Simulation summary

Crystal	Space group	System	Method	Remark	Result	experimental value
cubic AuCs2AsBr6	#225	on the lattice of Cs2AuAsCl6	PBEsol	-	density of states within about 0.2 eV of the Fermi level 0.115 states/eV per atom	-
TaMoS4	-	sheet, +1.6% biaxial strain in its plane	WC	-	density of states within about 0.2 eV of the Fermi level 0.403 states/eV per atom	-
tetragonal Co2Fe3	#139	+0.75% biaxial strain in the (001) plane	PBEsol	-	density of states within about 0.2 eV of the Fermi level 0.695 states/eV per atom; spin polarisation near the Fermi level -57.02 %; largest spin moment on one atom 2.708 μB; energy relative to the unstrained cell 0.983 meV/atom; mean in-plane stress, positive in tension 2.122 GPa	-
tetragonal SnAl2SrO6	#123	-	TPSS	-	density of states within about 0.2 eV of the Fermi level 0.210 states/eV per atom	-
tetragonal In5RhCe	#123	-	PBEsol	-	density of states within about 0.2 eV of the Fermi level 1.026 states/eV per atom; spin polarisation near the Fermi level 46.30 %; largest spin moment on one atom 0.640 μB	ordered moment = 0.75 μB (for Ce)
tetragonal ordered Ba0.5Sr0.5TiSe3	#123	at 4 GPa	PBE	doubtful	density of states within about 0.2 eV of the Fermi level 0.312 states/eV per atom	-
rhombohedral HfNbCN	#160	-	LDA	-	density of states within about 0.2 eV of the Fermi level 0.322 states/eV per atom; mean Fermi velocity 6.829 10⁵ m/s	-
tetragonal ordered FeS0.25Te0.75	#99	-	r²SCAN	-	density of states within about 0.2 eV of the Fermi level 0.666 states/eV per atom; spin polarisation near the Fermi level 26.40 %; largest spin moment on one atom 2.574 μB	-